DFT results

## LiGaSSe [P-3m1]
PBE+D3(BJ) results
remark: doubtful: the cell's symmetry or starting geometry may have kept it from a lower structure
energy of formation: -0.3 eV per atom

## La2MnCoSi2 [P-4m2]
PW91 results
remark: doubtful: it includes the strain energy of another functional's geometry
energy of formation: -0.5 eV per atom

## BiAlO3 [Cm, no. 8]
GGA-PBEsol results
energy of formation: -2.1 eV per atom

## BAlP2 [P3m1, no. 156]
GGA-PBE results
energy of formation: -0.2 eV per atom

## HgGeBi2 [P3m1, no. 156]
GGA-PBEsol results
energy of formation: 0.3 eV per atom

## Sc2Al3BN6 [Cm, no. 8]
GGA-PBE results
energy of formation: -1.2 eV per atom

## Ag2Cu3Al3 [C2/m, no. 12]
PET-OMat-S (machine-learned potential) results
energy of formation: -0.1 eV per atom

## PbSi4C3Ge2 [P3m1, no. 156]
r²SCAN results
energy of formation: 0.1 eV per atom

## EuAg2Sn3Sb [Pnma, no. 62]
PBE+U results
energy of formation: -0.2 eV per atom

## In2GaSb3 [C2221, no. 20]
MACE-MPA-0 (machine-learned potential) results
energy of formation: -0.1 eV per atom

## PbSnCSe [P3m1]
SCAN results
remark: doubtful: it includes the strain energy of another functional's geometry
energy of formation: 0.5 eV per atom

## CoNi6Al [P4/mmm, no. 123]
GGA-PBE results
remark: doubtful: it includes the strain energy of another functional's geometry
energy of formation: -0.2 eV per atom

## ordered YSc0.5Al0.5N2 [P4mm, no. 99]
LDA results
energy of formation: -1.9 eV per atom

## Co2NiSn6 [P-3m1, no. 164]
PET-OMat-S (machine-learned potential) results
energy of formation: -0.1 eV per atom

## Sn2S2SeTe [P3m1]
PBE+D3(BJ) results
energy of formation: -0.3 eV per atom

## RuCoPtIr [P4mm, no. 99]
SevenNet-0 (machine-learned potential) results
energy of formation: 0.1 eV per atom

## ordered W0.875Mo0.125 [P-4m2, no. 115]
r²SCAN results
remark: doubtful: it includes the strain energy of another functional's geometry
energy of formation: 0.1 eV per atom

## SmFeSn [Pnma, no. 62]
GGA-PBE results
energy of formation: -0.3 eV per atom

## Pt6PbSi2 [P-6, no. 174]
GGA-PBE results
remark: doubtful: it includes the strain energy of another functional's geometry
energy of formation: -0.4 eV per atom

## RbLaHf2S6 [P4/mmm]
GGA-PBEsol results
energy of formation: -1.7 eV per atom

## HfGeO4 [P-4m2, no. 115]
revPBE results
energy of formation: -2.1 eV per atom

## ScInO3 [R32]
PW91 results
remark: doubtful: it includes the strain energy of another functional's geometry
energy of formation: -2.6 eV per atom

## Sb2Se3 [C2/m]
SCAN results
remark: doubtful: it includes the strain energy of another functional's geometry
energy of formation: -0.2 eV per atom
experiment: Sb2Se3 (Pnma): formation enthalpy -128 kJ/mol (at 298.15 K, by direct synthesis calorimetry)

## Ti3W3Sb2 [R32, no. 155]
PET-MAD-S 1.6 (machine-learned potential) results
energy of formation: -0.2 eV per atom